MoSi in P213, -1.2% (110) biaxial strain / SevenNet-0 (machine-learned potential) / V/N: 14.5 A^3/atom
Zr3N in R-3c, -0.75% (0001) biaxial strain / LDA (VWN) / total density of states (TDOS) at EF: 0.844 states/eV per atom
ordered W0.5Mo0.5S2, 2D form / revPBE / computed E_gap: 1.82 eV
δ-TiH2 in Fm-3m / DFT-r2SCAN (remark: doubtful: the average over energy may be far from the value at the Fermi level itself, and can even change the other way) / N(E) within ~0.2 eV of EF: 0.555 states/eV per atom
In3GaP4 in P-43m, -3.6% uniaxial strain along [110] / PET-OMat-S (machine-learned potential) / ΔE vs. the undeformed cell: 9.776 meV per atom / uniaxial stress σ (positive in tension): -3.533 GPa
GeSe in P63/mmc / rev-vdW-DF2 / N(E) within ~0.4 eV of EF: 0.155 states/eV per atom / total energy with respect to the NaCl-type structure: 72.97 meV per atom
Ni2Ge in P63/mmc / TPSS / N(E) within ~0.2 eV of EF: 0.626 states/eV per atom
GaAlO3 in R-3 / rSCAN (remark: doubtful: it includes the strain energy of another functional's geometry) / ΔE vs. R3c order: 13.50 meV per atom
CuPt-ordered In0.5Ga0.5P, +1.5% uniaxial strain parallel to [0001] / WC / computed E_gap: 0.55 eV [measured: unstrained In0.5Ga0.5P (R3m): band gap = 1.8 eV (spontaneously ordered sample, approximate value)]
TiMoS3Se in P3m1, -1% uniaxial strain parallel to [11-20] / GFN1-xTB (tight binding) (remark: doubtful: it relaxed to a cell whose proportions differ from the given one's by over 8%) / computed E_gap: 0.30 eV
Nb3Co3Ge2Si in P-6 / MACE-MPA-0 (machine-learned potential) / bulk modulus B: 199 GPa
MnPtNi2 in Pmm2, -2.4% (010) biaxial strain, out-of-plane dimension fixed / SevenNet-0 (machine-learned potential) / ΔE vs. the undeformed cell: 18.25 meV per atom / half-trace of the in-plane stress tensor (compression negative): -10.45 GPa
ordered Hg0.5Zn0.5Se in P3m1, P3m1 atomic arrangement with 12% mixed pairs / DFT-HSE06 / computed E_gap: 0.37 eV
SrAl2HfO6 in P4/mmm / r²SCAN+rVV10 / single-crystal elastic constant C13: 119.8 GPa / single-crystal elastic constant C33: 408.0 GPa / single-crystal elastic constant C44: 162.2 GPa / Poisson's ratio (Voigt–Reuss–Hill average): 0.221 / aggregate compressional wave velocity VP: 7.769 km s⁻¹ / polycrystalline transverse sound velocity: 4.651 km s⁻¹
ordered W0.25Mo0.75S0.75Se1.25 in P3m1, applied [0001]–[1-100] shear of +4.5% / GFN1-xTB (tight binding) (remark: doubtful: it relaxed to a cell whose proportions differ from the given one's by over 8%) / ΔE vs. the undeformed cell: 0.842 meV per atom / shear stress σs: 0.220 GPa
ordered GaSe0.625S0.375 in P3m1 / MACE-MPA-0+D3(BJ) (machine-learned potential) / E_form: -0.64 eV atom⁻¹
corundum-type In2O3 in R-3c / DFT-PBEsol / V/N: 12.8 A^3/atom [measured: volume = 12.61 Å³/atom (diffraction)]
W2MoN3 in Amm2, +2% (001) biaxial strain / DFT-PBEsol / computed E_gap: 0.00 eV
Cs2TiCl6 in Fm-3m, at 3 GPa / GW (G0W0 from PBEsol) / computed E_gap: 4.60 eV [measured: Cs2TiCl6 (Fm-3m): optical gap = 2.54 eV (film, optical absorption onset)]
tetragonal SnO, +3% (001) biaxial strain, out-of-plane dimension fixed / DFT (LDA) (remark: doubtful: it includes the strain energy of another functional's geometry) / ΔE vs. the undeformed cell: 43.78 meV per atom
InCl, sheet / HSE06@PBE / conduction band minimum below the vacuum level: 2.23 eV
Na2Si2O5 in Ccc2, +1% biaxial strain in the (001) plane / DFT-r2SCAN / d_max from O to its first coordination shell: 1.648 angstrom / strain component in the direction normal to (001): -0.623 %
Fe2CoPt5Ni2 in P4mm, -0.5% (100) biaxial strain / EAM (force field) / V/N: 12.7 A^3/atom
Ti2RuIrO8 in Cmm2, -1% uniaxial strain parallel to [010] / DFT-PBE / net magnetization: 0.07 μ_B/atom